{"compound": "thortveitite-type Mg₂As₂O₇", "space_group": "C2/m, monoclinic", "system": "biaxially strained by -3% in the (010) plane", "method": "PBE", "lowest optical phonon at the zone centre (negative if imaginary) [cm⁻¹]": -106.2}
{"compound": "nevskite (BiSe)", "system": "biaxially strained by +0.8% in the (0001) plane", "method": "PET-MAD-S 1.6+D3(BJ) (machine-learned potential)", "energy relative to the unstrained cell [meV/atom]": 0.672, "mean in-plane stress, positive in tension [GPa]": 0.450}
{"compound": "In2TlScI6", "space_group": "Fm-3m", "system": "at 8 GPa", "method": "PBEsol", "computed smallest direct gap [eV]": 0.908}
{"compound": "rock-salt CrN", "space_group": "Fm-3m", "system": "-1% uniaxial strain along [111]", "method": "PBE", "remark": "not the ground state", "mean Fermi velocity [10⁵ m/s]": 2.163, "spin polarisation near the Fermi level [%]": 71.54, "largest spin moment on one atom [μB]": 2.436, "energy relative to the unstrained cell [meV/atom]": 0.681, "uniaxial stress, positive in tension [GPa]": -2.368, "measured": "unstrained CrN (Fm-3m): ordered moment 2.4 μB (for Cr, in the orthorhombic phase below the Néel point, by neutron diffraction)"}
{"compound": "WTaC₂", "space_group": "C2/m, monoclinic", "method": "PBEsol", "density of states within about 0.2 eV of the Fermi level [states/eV per atom]": 0.344}
{"compound": "TiMoS4", "space_group": "Pm", "method": "GFN1-xTB (tight binding)", "lowest optical phonon at the zone centre (negative if imaginary) [cm⁻¹]": 117.4}
{"compound": "PbTiSr₂O₆", "space_group": "Amm2, orthorhombic", "method": "SevenNet-l3i5 (machine-learned potential)", "remark": "without LO-TO splitting", "highest zone-center phonon [cm⁻¹]": 701}
{"compound": "AlZnScO₄", "space_group": "R3m, rhombohedral", "system": "biaxially strained by +2% in the (0001) plane", "method": "PBEsol", "lattice constant a [Å]": 3.283, "lattice constant c [Å]": 24.83, "density [g/cm³]": 4.328, "mean distance to the nearest neighbour [Å]": 1.927, "shortest distance from Zn to its first shell of neighbours [Å]": 1.949, "longest distance from Zn to its first shell of neighbours [Å]": 1.997}
{"compound": "ReWS₂Te₂", "space_group": "P6̄m2, hexagonal", "method": "PBE+D3(BJ)", "formation energy [eV per atom]": -0.2}
{"compound": "tiemannite (HgSe)", "method": "r²SCAN", "bulk modulus [GPa]": 50, "measured": "bulk modulus 53.8 GPa"}
{"compound": "In3Hg5O4", "space_group": "Cm", "method": "PBEsol", "density of states within about 0.4 eV of the Fermi level [states/eV per atom]": 0.262}
{"compound": "NbScSr₂O₆", "space_group": "Pmm2, orthorhombic", "method": "MACE-MPA-0 (machine-learned potential)", "formation energy [eV per atom]": -3.2}
{"compound": "WNbCN", "space_group": "P3m1, trigonal", "method": "LDA", "computed band gap [eV]": 0.0}
{"compound": "Ag2Sb2S3Te3", "space_group": "Cm", "method": "MACE-MPA-0 (machine-learned potential)", "remark": "doubtful: it relaxed to a cell whose proportions differ from the given one's by over 8%; without LO-TO splitting", "highest zone-center phonon [cm⁻¹]": 330}
{"compound": "WHfN₂", "space_group": "P6̄m2, hexagonal", "system": "biaxially strained by -2.4% in the (0001) plane", "method": "PBE", "strain normal to the (0001) plane [%]": 1.907}
{"compound": "InPb4Te5", "space_group": "I4/mmm", "method": "r²SCAN", "lattice constant a [Å]": 4.579, "lattice constant c [Å]": 32.51, "density [g/cm³]": 7.705, "mean distance to the nearest neighbour [Å]": 3.224, "shortest distance from Pb to its first shell of neighbours [Å]": 3.238, "longest distance from Pb to its first shell of neighbours [Å]": 3.280}